Calculated properties

RbErO2 (#166)
functional: DFT-r2SCAN
volume: 17 Å³ per atom
measured: volume = 16.66 Å³/atom (diffraction)

InSn2Cl5 (I4/mcm)
functional: r2SCAN+rVV10
density: 4.07 g/cm³
energy above competing phases: 20 meV/atom
cohesive energy: 3.18 eV/atom

Pt6ZnGa (Fm-3m)
functional: DFT-r2SCAN
formation energy: -0.4 eV per atom

MgZn12 (I4/mmm)
functional: PBEsol, Reuss's bound at 300 K
Reuss bulk modulus at 300 K by PBEsol: 73.6 GPa